orthorhombic Ag8GeS6 by rVV10 (remark: it relaxed far from the starting structure) -> mean atomic volume 20.9 Å³/atom [measured: volume = 19.99 Å³/atom (diffraction)]
SrSn2Se4 (space group #43) by B3LYP (remark: it relaxed far from the starting structure) -> a-axis lattice constant 22.401 Å, b lattice parameter 21.592 Å, cell parameter along the c axis 16.193 Å [measured: a = 21.892, b = 21.893, c = 13.547 Å (293 K, diffraction, on the paper's own axes)]
calcium wolframate (space group #88) by PBE0 -> bulk modulus 78 GPa [measured: bulk modulus = 78 GPa]
rhombohedral perovskite cesium triiodogermanate by PBE0 -> calculated direct band gap 2.05 eV [measured: band gap = 1.6 eV]
lanthanum hexaboride (space group #221) by SCAN -> a-axis lattice constant 4.143 Å [measured: a = 4.145 Å]
cubic rubidium hexabromotellurate(IV), on the r2SCAN+rVV10 structure by HSE06 with spin-orbit coupling -> calculated direct band gap 2.64 eV
α-lanthanum metal by PBE+D3 -> C33 59.4 GPa, C44 15.8 GPa, C66 17.8 GPa
rutile MgF2 (space group P42/mnm) by PET-MAD (a learned potential that was trained on r2SCAN), at its own relaxed structure and not DFT's -> mean atomic volume 10.8 Å³/atom [measured: volume = 10.88 Å³/atom (diffraction)]